DFT (r2SCAN) run on C48HgNa6 (P-3m1) finished: volume = 12.9 Å³ per atom
vdW-DF3-opt2 run on ThC2 (I4/mmm) finished: volume = 15.2 Å³ per atom; vs measured: ThC2 (C2/c): volume = 14.69 Å³/atom (diffraction)